Calculated properties

Compound & Symmetry & System & measured & Method & Calculated band-gap energy [eV] \\
\hline
15R-zinc(II) sulfide & - & under uniaxial strain of -3% in the [1-100] direction & unstrained ZnS (zincblende, F-43m): band gap = 3.7 eV (300 K) & DSH & 3.96 \\
MgScNO & P4/mmm, No. 123 & pressure: 3 GPa & - & r2SCANh & 1.95 \\
platinum ditelluride (PtTe₂) & Fd-3m, No. 227 & - & PtTe2 (layered 1T, P-3m1): band gap = 0.5 eV (monolayer, scanning tunneling spectroscopy) & AM05 & 0.00 \\
NaGaI₄ & I-4, No. 82 & - & - & evGW0@r2SCAN & 5.64 \\